Computed values

## TiCu2Al (space group P4mm)
EAM (force field) results
remark: doubtful: it relaxed to a cell whose proportions differ from the given one's by over 8%
atomic volume: 15 Å³/atom
experiment: TiCu2Al (Fm-3m): volume 13.66 Å³/atom (diffraction)

## ScInO3 (space group P63/mmc), neutral Sc antisite on the In site, 30-site supercell, all Δμ = 0 relative to the elemental phases
DFT (PBE) results
formation enthalpy: -4.5 eV